Computed values

[Boltzmann equation in the hybrid HSE06] SrLa₂O₄ (space group Fd3̄m, no. 227): HSE06 BTE fraction of phonon thermal conductivity arising from intermode tunneling at 300 K = 4.54 %, κL anisotropy (max/min) at 300 K from the HSE06 phonon BTE = 1.00, LTC in the most thermally resistive direction at 300 K from the phonon Boltzmann equation at the HSE06 level = 7.82 W/(m K), HSE06-BTE average phonon linewidth normalized by frequency at 300 K = 2.87 %, average lattice thermal conductivity at 300 K (HSE06) = 7.8 W/(m K)
[r²SCAN with the gap of HSE06, with independent particles] CaReB₄ (space group Pbam, no. 55): extinction coefficient κ of the film at a wavelength of 193 nm = 1.99, refractive index n of the film at 193 nm = 2.13, film thickness required to reach an optical density of 3 at 193 nm = 53 nm
[PBEsol] Zn₂HfSnN₄ (space group Pc, no. 7): incompressibility = 151 GPa
[HSE06] ordered In₀.₂₅Ga₁.₇₅O₃ (space group P1̄, no. 2): a-axis lattice thermal conductivity at 300 K (BTE, HSE06) = 9.30 W/(m K), lattice thermal conductivity κb at 300 K from HSE06 BTE calculations = 10.02 W/(m K), c-axis lattice thermal conductivity at 300 K from the Boltzmann transport equation with HSE06 = 11.60 W/(m K), HSE06 BTE mean free path Λ50 at 50% thermal conductivity accumulation at 300 K = 99.3 nm, mean phonon thermal conductivity κph at 300 K for isotopically pure material (Boltzmann transport, HSE06) = 10.45 W/(m K), fractional four-phonon scattering rate Γ4/Γ_tot of heat-carrying phonons at 300 K from the HSE06 Boltzmann transport equation (BTE) = 3.5 %
[r2SCAN] Ta₉W (space group Cmme, no. 67): incompressibility = 210 GPa
[HSE06] NaBeB3O6 (space group Pna21): calculated band gap = 7.2 eV
[HSE06] Nb3VN4 (space group P-6m2): calculated band gap = 0.0 eV
[r²SCAN+U] Cu3Nb2O8 (space group P-1): calculated density = 5.59 g/cm3, ΔE vs. competing phases = 16 meV atom⁻¹
[r2SCAN] Mn₂Co₄InSn (space group R3̄m, no. 166), (011̄8) surface plane: E_vac − EF = 4.5 eV
[r²SCANh] CdGaPS (space group R3m, no. 160): calculated min. direct gap = 2.24 eV, calculated E_gap with SO coupling = 2.22 eV, calculated density = 4.55 g/cm3, ΔE vs. competing phases = 41 meV atom⁻¹
[r2SCAN] MgInGaSnN₄ (space group Pc, no. 7), (110) surface plane: γ_surf = 1.5 J/m²
[r²SCAN+rVV10] CsDyZnTe₃ (space group Cmcm, no. 63): mean atomic volume = 35 Å3/atom; vs lab value: volume = 35.46 Å³/atom (153 K, diffraction)
[r2SCAN] Nb12GaGe3 (space group Fm-3) (remark: the magnetic order is undecided): maximum on-site magnetic moment = 0.08 μ_B, saturation magnetic polarisation Js = 0.08 T, abs((N_↑ − N_↓)/(N_↑ + N_↓)) at EF = 1 %, min(E_non-FM) − EFM = 1 meV per magnetic atom
[r2SCAN] Ga4V2O11 (space group P213) (remark: without LO-TO splitting): top zone-centre optical mode = 1083 cm-1
[r2SCAN] Al₂TeO₆ (space group Pbcn, no. 60): E_form = -2.3 eV atom⁻¹
[r2SCAN] HgGa₂SiAs₄ (space group I4̄, no. 82): calculated density = 5.92 g/cm3, ΔE vs. competing phases = 52 meV atom⁻¹, atomization energy per atom = 3.00 eV atom⁻¹
[Boltzmann equation in PET-MAD, on a structure that the potential relaxed and DFT didn't] PdSe5 (space group R-3), temperature: 300: mean ratio of phonon linewidth to phonon frequency at 300 K from the Boltzmann equation with MLIP force constants = 12.24 %
[r2SCAN] PtAuInBi (space group P6̄m2, no. 187): modulus of rigidity (G) = 25 GPa, Young's modulus E = 69 GPa
[r2SCAN] TmScO3 (space group R-3) (remark: 4f moments left out): magnetic moment per atom = 0.0 Bohr magnetons per atom
[r²SCAN+rVV10] (NO₂)AlF₄ (space group P2₁/c, no. 14): calculated density = 2.93 g/cm3, atomization energy per atom = 4.42 eV atom⁻¹
[r2SCAN] Ti₂TaN₃ (space group Immm, no. 71): calculated density = 8.92 g/cm3, ΔE vs. competing phases = 88 meV atom⁻¹, atomization energy per atom = 6.92 eV atom⁻¹, electronic density of states at the Fermi level N(EF) = 0.43 per eV per atom
[r²SCAN, quasi-harmonic to first order] anatase hafnium oxide: r²SCAN orientation-averaged coefficient of linear thermal expansion at 300 K = 1.7 ppm/K, linear thermal expansivity α averaged from 300 K to 1000 K using the r2SCAN meta-GGA = 2.7 ppm/K, r2SCAN Grüneisen parameter γ at 300 K = 0.44, thermal pressure coefficient αK_T at 300 K calculated with r²SCAN = 0.99 MPa/K; vs lab value: HfO2 (phase not stated): linear thermal expansion coefficient = 5.85 10⁻⁶/K
[r2SCAN] LuBi₃O₆ (space group P2₁/c, no. 14), (101) surface plane: γ_surf = 0.4 J/m²
[isotropic Eliashberg theory in r²SCAN] Zr₅Zn₂ (space group I4/mmm, no. 139), spin-orbit: if heavy: isotropic Eliashberg Tc = 4.5 K
[r2SCAN] Ba₃Ge₄Si₂ (space group P31m, no. 157): E_form = -0.5 eV atom⁻¹
[Boltzmann equation in r²SCAN] In₂S₃ (indium sulfide) (space group P3₁12, no. 151), temperature: 300: average lattice thermal conductivity at 300 K from the Boltzmann transport equation with r2SCAN = 0.86 W/(m K), lowest principal lattice thermal conductivity at 300 K from the phonon Boltzmann equation with r2SCAN force constants = 0.79 W/(m K), ratio of maximum to minimum directional lattice thermal conductivity at 300 K from the Boltzmann transport equation with the r2SCAN functional = 1.13, average relative linewidth ⟨Γ/ω⟩ at 300 K from the r2SCAN phonon Boltzmann equation = 6.70 %
[r²SCAN+U] Cr₅O₁₂ (space group R3̄, no. 148), temperature: 300 (remark: without scattering by spins): lattice thermal conductivity along the most conductive direction at 300 K (BTE, r2SCAN+U) = 1.22 W/(m K), average lattice thermal conductivity of the isotopically pure crystal at 300 K (BTE, r2SCAN+U) = 1.21 W/(m K), BTE-calculated LTC along the a axis at 300 K using r2SCAN+U = 1.20 W/(m K), lattice contribution to the thermal conductivity along b at 300 K (Peierls–Boltzmann equation, r2SCAN with a Hubbard U correction) = 1.20 W/(m K), r²SCAN+U Boltzmann transport lattice thermal conductivity κ_lat along [001] at 300 K = 1.22 W/(m K)
[r2SCAN] Sc₂SbTe (space group R3̄m, no. 166): calculated density = 5.51 g/cm3, ΔE vs. competing phases = 35 meV atom⁻¹, electronic density of states at the Fermi level N(EF) = 0.53 per eV per atom
[HSE06+D3] AgScP2S6 (space group P-31c): calculated min. direct gap = 2.97 eV, calculated density = 3.35 g/cm3, ΔE vs. competing phases = -38 meV atom⁻¹
[r²SCAN+rVV10] AgCuCdAlSe₄ (space group I4̄, no. 82): transparency bandwidth above the lowest plasmon energy = 0.78 eV, spectral bandwidth of optical hyperbolicity = 0.00 eV, chroma C* = 11, CIELAB L* = 44, CIE a* = 1, colour coordinate b* = -11
[HSE06] LaZnSbO (space group P4/nmm, no. 129), carriers: both: HSE06 electron effective mass along the lightest direction = 0.13 mₑ, maximum eigenvalue of the electron effective mass tensor at the HSE06 level = 1.48 mₑ, assured HSE06 electron DOS effective mass = 0.28 mₑ, HSE06 Fermi surface complexity factor for electrons = 1.8, assured HSE06 conduction-band complexity factor = 1.8, minimum same-k energy spacing from the lowest conduction band to the next near the conduction band minimum in HSE06 = 1.06 eV
[HSE06] Na₂NiO₂ (space group Immm, no. 71), temperature: 300: BTE-calculated κ_latt in the direction of easiest heat flow at 300 K (DFT-HSE06) = 45.19 W/(m K), mean phonon thermal conductivity κph at 300 K for isotopically pure material (Boltzmann transport, HSE06) = 21.54 W/(m K), fractional four-phonon scattering rate Γ4/Γ_tot of heat-carrying phonons at 300 K from the HSE06 Boltzmann transport equation (BTE) = 12.0 %, HSE06 BTE mean free path Λ50 at 50% thermal conductivity accumulation at 300 K = 34.9 nm, a-axis lattice thermal conductivity at 300 K (BTE, HSE06) = 9.38 W/(m K), lattice thermal conductivity κb at 300 K from HSE06 BTE calculations = 45.19 W/(m K)